First-principles data

Task: estimate the SevenNet-0 (machine-learned potential) result for Hg₂SbI (No. 187) (pressurized to 0.5 GPa).
Answer: volume 30.4 Å³/atom

Task: estimate the SevenNet-l3i5 (machine-learned potential) result for InScZnO4 (R3m) (+1% uniaxial strain along [11-20]).
Answer: volume 13.1 Å³/atom

Q: What does GFN1-xTB (tight binding) give for ordered Ga₀.₈Al₀.₂As (No. 82)?
A: The volume is 23.5 Å³/atom.

Measurements on SrTiO3 (Pm-3m) find a volume of 11.85 Å³/atom (diffraction).
Q: What does rigid-ion Morse (force field) give for SrTiO₃ (strontium titanium trioxide) (No. 160) (remark: doubtful)?
A: The volume is 12.1 Å³/atom.